Calculated properties

As measured, CoAl (Pm-3m) has a Debye temperature of 630 K (calorimetric, adiabatic low-temperature calorimetry).
Q: What does EAM (force field) give for B2 CoAl in Pm-3m, No. 221?
A: The longitudinal sound velocity v_l (polycrystalline) is 5.613 km/s, the transverse sound velocity v_t of the polycrystalline aggregate is 2.358 km/s and the Debye temperature from elastic constants is 337.0 K.

In experiments on InP (F-43m) at ambient pressure, the transverse speed of sound is 3.1 km/s. In experiments on InP (sphalerite, F-43m) at ambient pressure, the Debye temperature is 424 K (200 K, calorimetric, from heat capacity at the stated temperature). In experiments on InP (zincblende, F-43m) at ambient pressure, the longitudinal speed of sound is 5.13 km/s (300 K).
Task: estimate the GFN1-xTB (tight binding) result for rock-salt InP in Fm-3m, No. 225 (P = 1 GPa).
Answer: longitudinal sound velocity v_l (polycrystalline) 5.345 km/s, transverse sound velocity v_t of the polycrystalline aggregate 2.915 km/s and Debye temperature from elastic constants 357.4 K

Task: estimate the GGA-PBEsol result for MnFePd2 in I4/mmm (remark: not the ground state; doubtful: it relaxed to a cell whose proportions differ from the given one's by over 8%).
Answer: longitudinal sound velocity v_l (polycrystalline) 5.122 km/s, transverse sound velocity v_t of the polycrystalline aggregate 2.617 km/s and Debye temperature from elastic constants 364.8 K

Q: What does SevenNet-0 (machine-learned potential) give for cubic Na₃AuTe₂ (sodium gold telluride) in I4₁32, No. 214?
A: The longitudinal sound velocity v_l (polycrystalline) is 2.098 km/s, the transverse sound velocity v_t of the polycrystalline aggregate is 1.081 km/s and the Debye temperature from elastic constants is 112.9 K.

When Pt (Fm-3m) is measured, the longitudinal speed of sound is 4152 m/s (polycrystal), the transverse speed of sound is 1.67 km/s (298 K) and the Debye temperature is 240 K (calorimetric, low-temperature limit).
Q: What does MACE-MPA-0 (machine-learned potential) give for Pt?
A: The longitudinal sound velocity v_l (polycrystalline) is 3.914 km/s, the transverse sound velocity v_t of the polycrystalline aggregate is 1.544 km/s and the Debye temperature from elastic constants is 207.9 K.

Task: estimate the GGA-PBEsol result for orthorhombic V₂Ni₃ intermetallic in Cmcm, No. 63.
Answer: longitudinal sound velocity v_l (polycrystalline) 6.281 km/s, transverse sound velocity v_t of the polycrystalline aggregate 3.100 km/s and Debye temperature from elastic constants 461.7 K

As measured, W (Im-3m) has a longitudinal speed of sound of 5.18 km/s (ultrasonic), a transverse speed of sound of 2.86 km/s (298 K) and a Debye temperature of 310 K (approximate value).
Task: estimate the PET-OMat-S (machine-learned potential) result for W.
Answer: longitudinal sound velocity v_l (polycrystalline) 5.052 km/s, transverse sound velocity v_t of the polycrystalline aggregate 2.740 km/s and Debye temperature from elastic constants 359.9 K

Task: estimate the GGA-PBEsol result for monoclinic PdPtB (palladium platinum boride) in Cm, No. 8.
Answer: longitudinal sound velocity v_l (polycrystalline) 4.575 km/s, transverse sound velocity v_t of the polycrystalline aggregate 1.865 km/s and Debye temperature from elastic constants 269.7 K

Task: estimate the r2SCAN meta-GGA result for FeIr3 in I4/mmm.
Answer: longitudinal sound velocity v_l (polycrystalline) 5.305 km/s, transverse sound velocity v_t of the polycrystalline aggregate 2.970 km/s and Debye temperature from elastic constants 410.5 K

Task: estimate the PET-OMat-S+D3(BJ) (machine-learned potential) result for monoclinic ordered AlAs₀.₂₅Sb₀.₇₅ in Pc, No. 7.
Answer: longitudinal sound velocity v_l (polycrystalline) 4.883 km/s, transverse sound velocity v_t of the polycrystalline aggregate 2.719 km/s and Debye temperature from elastic constants 299.0 K

When CoSi (P213) is measured, the Debye temperature is 510 K (calorimetric).
Q: What does r2SCAN meta-GGA give for B20 CoSi?
A: The longitudinal sound velocity v_l (polycrystalline) is 7.842 km/s, the transverse sound velocity v_t of the polycrystalline aggregate is 4.392 km/s and the Debye temperature from elastic constants is 664.1 K.

Q: What does GGA-PBEsol give for cubic Rb₃FeH₆ (rubidium iron hydride) in Fm-3m, No. 225?
A: The longitudinal sound velocity v_l (polycrystalline) is 3.481 km/s.

Task: estimate the PET-OMat-S (machine-learned potential) result for cubic RuIr₃ intermetallic in Pm-3m, No. 221 (at the lattice parameters of FeIr₃).
Answer: longitudinal sound velocity v_l (polycrystalline) 5.912 km/s, transverse sound velocity v_t of the polycrystalline aggregate 3.459 km/s and Debye temperature from elastic constants 474.8 K

Task: estimate the r2SCAN meta-GGA result for Ir7Cd in Fm-3m.
Answer: longitudinal sound velocity v_l (polycrystalline) 5.211 km/s, transverse sound velocity v_t of the polycrystalline aggregate 2.931 km/s and Debye temperature from elastic constants 396.7 K

Task: estimate the MACE-MPA-0 (machine-learned potential) result for UAu4Al in F-43m.
Answer: longitudinal sound velocity v_l (polycrystalline) 2.965 km/s, transverse sound velocity v_t of the polycrystalline aggregate 1.067 km/s and Debye temperature from elastic constants 132.2 K

Task: estimate the GGA-PBEsol result for MoPtCo in P21/m.
Answer: longitudinal sound velocity v_l (polycrystalline) 5.560 km/s, transverse sound velocity v_t of the polycrystalline aggregate 2.919 km/s and Debye temperature from elastic constants 409.6 K